DFT results

According to HSE06+D3, antimony(III) sulfide [No. 166] has a calculated E_gap of 0.89 eV. Measurements on Sb2S3 (stibnite, orthorhombic, Pnma) find a band gap of 1.71 eV (powder, UV-vis reflectance).
At the PBEsol+DMFT level, TaV [Pm-3m] (1 + 1 superlattice) shows a calculated E_gap of 0.00 eV.
At the HSE level, AgBiO₂ [No. 11] shows a calculated E_gap of 2.33 eV.
According to HSE, NaCl-type cadmium(II) selenide ((001) biaxial strain, ε = -2%) (remark: doubtful) has a calculated E_gap of 0.38 eV. As measured, unstrained CdSe (α, P63mc) has a band gap of 1.74 eV (298 K).
According to AM05, InGa4P2Sb3 [R3m] (on the lattice of InGa4P2As3) has a calculated E_gap of 0.00 eV.
According to r²SCAN, Hg5S3Te2 [Imm2] (on the lattice of Cd5S3Te2) has a calculated E_gap of 0.00 eV.
According to r2SCAN0, Al₂As₂BiIn [No. 6] (remark: doubtful) has a calculated E_gap of 0.75 eV.
At the PBE0-1/3 level, Ga₃InS₂Te₂ [No. 156] shows a calculated E_gap of 1.84 eV.
At the GGA-PBEsol level, HgMgS₂ [No. 115] (at 4 gigapascals) shows a calculated E_gap of 1.23 eV.
According to HSE, Ga₂In₂S₃Se [No. 6] has a calculated E_gap of 1.41 eV.
According to HISS, silicon dioxide [No. 9] ((010) biaxial strain, ε = +0.8%) has a calculated E_gap of 8.47 eV. In experiments on unstrained SiO2 (amorphous, fused silica), the band gap is 9.0 eV (298 K).
At the MS-PBEl level, L12 HfPt₃ [No. 221] shows a calculated E_gap of 0.00 eV.
According to HSE, Ga2O3 [Pbcn] has a calculated E_gap of 4.23 eV. Experimentally, Ga2O3 (monoclinic, C2/m) has a band gap of 4.9 eV.
According to optPBE-vdW, Ti4RuCu [P4/mmm] (on the lattice of Ti4RuAg) has a calculated E_gap of 0.00 eV.
According to DD-PBE0+SOC, CsVOBr3Cl [P1] has a calculated E_gap of 2.88 eV.
At the GGA-PBEsol level, AuCu₂Zn [No. 139] shows a calculated E_gap of 0.00 eV.
According to HSEsol, Ba₂BiIrO₆ [No. 2] (remark: doubtful) has a calculated E_gap of 0.94 eV.
According to HISS, LiGaSe2 [P-4m2] has a calculated E_gap of 2.80 eV. In the lab, LiGaSe2 (Pna21) shows a band gap of 3.57 eV.
At the rSCAN level, GeNbRu₄Zn₂ [No. 123] shows a calculated E_gap of 0.00 eV.
At the optB88-vdW level, Ge₃Si₇ [No. 44] (-0.5% [010] uniaxial strain) shows a calculated E_gap of 0.51 eV. As measured, Si0.7Ge0.3 (alloy, amorphous) has an optical gap of 1.5 eV (film, hydrogenated (a-SiGe:H), Tauc plot).
According to QSGW, AlGaS₂Se [No. 8] ((100) biaxial strain, ε = -0.5%) has a calculated E_gap of 3.94 eV.
According to HSE06+D3(BJ), In₄S₃Se [No. 8] ((100) biaxial strain, ε = -0.5%) has a calculated E_gap of 1.59 eV.
At the revM06 level, mercury(I) fluoride [No. 139] shows a calculated E_gap of 3.83 eV.
According to HSEsol, Ba2SrWO6 [Fm-3m] has a calculated E_gap of 4.26 eV.